| compound | space group | case | experiment | theory | remark | calculated band gap [eV] |
|---|---|---|---|---|---|---|
| Cd$_{5}$SrP$_{4}$ | P$\bar{3}$m1, no. 164 | - | - | TPSS | doubtful: the gap is so narrow that the bands may be crossed or inverted | 0.06 |
| Hg2Cd2S3Te | Cm | - | - | HSE06 hybrid DFT | - | 0.44 |
| OsS$_{2}$Br$_{12}$ | C2/m, no. 12 | - | - | DFT-LDA | doubtful: the gap is so narrow that the bands may be crossed or inverted | 0.02 |
| SiAsS$_{3}$ | C2/m, no. 12 | - | - | B3PW91 | - | 2.81 |
| Mg$_{2}$GeO$_{4}$ | I4/mmm, no. 139 | at 16 GPa | Mg2GeO4 (spinel, Fd-3m): optical gap = 5.1 eV (film, spectroscopic ellipsometry) | HSE06 hybrid DFT | - | 5.09 |
| β-NaFeO2-type MgSiN$_{2}$ | - | - | band gap = 5.6 eV (X-ray emission and absorption) | WC | - | 4.14 |
| C$_{6}$H$_{6}$IP | P2$_{1}$/m, no. 11 | - | - | RS-DDH | - | 4.88 |
| Al$_{3}$Ga$_{3}$N$_{4}$P$_{2}$ | P3m1, no. 156 | -3% uniaxial strain along [11-20] | - | HSE06 hybrid DFT | - | 0.00 |
| InZr$_{3}$N | Pm$\bar{3}$m, no. 221 | -3% uniaxial strain along [001] | - | HSE03 | - | 0.00 |
| ZrWNbC3 | P3m1 | - | - | HSE06 hybrid DFT | - | 0.00 |
| Sn$_{2}$TaSSe$_{5}$ | P3m1, no. 156 | -1.5% biaxial strain in the (0001) plane | - | rev-vdW-DF2 | - | 0.00 |
| AuSbO$_{2}$ | R$\bar{3}$m, no. 166 | -1% biaxial strain in the (0001) plane | - | r2SCAN meta-GGA | doubtful: the gap is so narrow that the bands may be crossed or inverted | 0.08 |
| YHCl$_{2}$ | P6$_{3}$/mmc, no. 194 | -0.5% uniaxial strain along [1-100] | - | DFT-LDA | - | 3.87 |
| Ni$_{12}$PtFeCo$_{4}$ | P$\bar{1}$, no. 2 | -2% uniaxial strain along [100] | - | HSE12 | - | 0.00 |
| CuAg$_{3}$Se$_{2}$ | R32, no. 155 | - | - | HSE06 hybrid DFT | - | 0.54 |
| cubic CdS | F$\bar{4}$3m, no. 216 | +1.5% shear strain between [110] and [001] | unstrained CdS (cubic, F-43m): band gap = 2.5 eV (direct) | HSE06 hybrid DFT | - | 2.07 |
| Ge6SnTe8 | R-3 | +0.75% shear strain between [11-20] and [0001] | - | HSE06 hybrid DFT | - | 0.24 |
| Al$_{2}$NiS$_{4}$ | C2/m, no. 12 | - | - | r2SCAN meta-GGA | - | 1.44 |
| VCr$_{2}$CdO$_{6}$ | R3, no. 146 | +3% uniaxial strain along [11-20] | - | PBEsol+DMFT | - | 0.67 |
| SnZnSb$_{2}$ | I$\bar{4}$2d, no. 122 | - | band gap = 0.4 eV | DFT-LDA | - | 0.00 |
| NiPt$_{2}$Co$_{3}$Mn$_{2}$ | I$\bar{4}$m2, no. 119 | - | - | HSE06 hybrid DFT | - | 0.00 |
| PtS | P4$_{2}$/m, no. 84 | +2% biaxial strain in the (100) plane | PtS (tetragonal, B17, P42/mmc): band gap = 0.64 eV (polycrystal, thermal gap, p-type) | CAM-B3LYP | - | 3.89 |
| Rh$_{2}$MoTaTi$_{2}$ | P4mm, no. 99 | on the lattice of Ti2TaMoCu2 | - | DFT (PBEsol) | - | 0.00 |
| In$_{4}$AuAgYb$_{2}$ | Amm2, no. 38 | -1.5% uniaxial strain along [010] | - | HSE06 hybrid DFT | - | 0.00 |
| VAu$_{3}$NaTe$_{4}$ | P$\bar{4}$3m, no. 215 | - | - | r2SCAN meta-GGA | - | 0.00 |
| Mn2Co3NiAu2N | Fmm2 | - | - | vdW-DF-cx | - | 0.00 |
| RhBO$_{3}$ | R$\bar{3}$c, no. 167 | - | - | HSE06 hybrid DFT | - | 3.21 |
| InMnNb$_{2}$ | P4/mmm, no. 123 | -1.5% biaxial strain in the (001) plane | - | HSE06 hybrid DFT | - | 0.00 |
| CTe$_{2}$ | Pbcn, no. 60 | at 0.5 GPa | - | GW (G0W0 from r2SCAN) | - | 1.82 |
| InCu$_{2}$AgPd$_{2}$ | P3m1, no. 156 | - | - | DFT (PBEsol) | - | 0.00 |
| GaIn$_{3}$TeSe$_{3}$ | Pm, no. 6 | Pm order with 28% unlike pairs | - | HSE06+D3(BJ) | - | 0.73 |
| BiSbO4 | Cmc21 | - | - | HSE06 hybrid DFT | - | 3.71 |